cubic La2Sb3Sr2 in I213 / PBEsol, at 300 K with vibrations / mean atomic volume at room temperature from the PBEsol functional with lattice vibrations 33.18 Å³/atom
La3Po4 in Cmmm / PBEsol, at 300 K with vibrations / mean atomic volume at room temperature from the PBEsol functional with lattice vibrations 39.41 Å³/atom
tetragonal AlGe2Tm2 in P4/mbm / PBEsol, at 300 K with vibrations / mean atomic volume at room temperature from the PBEsol functional with lattice vibrations 19.96 Å³/atom
CaPdH2 in P4/mmm / PBEsol, at 300 K with vibrations / mean atomic volume at room temperature from the PBEsol functional with lattice vibrations 12.07 Å³/atom
tetragonal Ag2Si2Sr in I4/mmm / PBEsol, at 300 K with vibrations / mean atomic volume at room temperature from the PBEsol functional with lattice vibrations 19.84 Å³/atom; vs experiment: volume 20.11 Å³/atom (diffraction)
trigonal sodium hexafluoroaluminate in P-31c / PBEsol, at 300 K with vibrations / mean atomic volume at room temperature from the PBEsol functional with lattice vibrations 13.51 Å³/atom; vs experiment: Na3AlF6 (P21/c): volume 11.79 Å³/atom (295 K, diffraction)
Sm2ThAlC in P4/mmm / PBEsol, at 300 K with vibrations / mean atomic volume at room temperature from the PBEsol functional with lattice vibrations 24.65 Å³/atom
orthorhombic B2C2Y in Pbam / PBEsol, at 300 K with vibrations / mean atomic volume at room temperature from the PBEsol functional with lattice vibrations 10.41 Å³/atom
AcC6 in P6/mmm / PBEsol, at 300 K with vibrations / mean atomic volume at room temperature from the PBEsol functional with lattice vibrations 11.78 Å³/atom
BaTaNbO6 in P3c1 / PBEsol, at 300 K with vibrations / mean atomic volume at room temperature from the PBEsol functional with lattice vibrations 15.48 Å³/atom
trigonal barium metatantalate in P-31m / PBEsol, at 300 K with vibrations / mean atomic volume at room temperature from the PBEsol functional with lattice vibrations 15.52 Å³/atom
orthorhombic CaHg2In2Pd in Pmma / PBEsol, at 300 K with vibrations / mean atomic volume at room temperature from the PBEsol functional with lattice vibrations 22.81 Å³/atom
tetragonal AsB2Mg2PdRh4 in P4/mbm / PBEsol, at 300 K with vibrations / mean atomic volume at room temperature from the PBEsol functional with lattice vibrations 12.99 Å³/atom
rhombohedral HgLi4P2 in R3m / PBEsol, at 300 K with vibrations / mean atomic volume at room temperature from the PBEsol functional with lattice vibrations 15.67 Å³/atom
rhombohedral B6Co6LaNi6 in R-3m / PBEsol, at 300 K with vibrations / mean atomic volume at room temperature from the PBEsol functional with lattice vibrations 9.92 Å³/atom
hexagonal Hf6OsSb2 in P-62m / PBEsol, at 300 K with vibrations / mean atomic volume at room temperature from the PBEsol functional with lattice vibrations 20.80 Å³/atom